Within PBE force theorem, monoclinic NaNiO2 (transition: Néel) is found to have a Curie–Weiss temperature from the magnetic force theorem of 35 K. When NaNiO2 (C2/m) is measured, the Curie-Weiss temperature is 36 K (from the magnetic susceptibility, on a powder).
Within PBE force theorem, LaMnNi4 (Cmmm) (transition: Curie) is found to have a Curie–Weiss temperature from the magnetic force theorem of 441 K, a magnon bandwidth from the magnetic force theorem of 82 meV and a Dsw (magnetic force theorem) of 213 meV Å².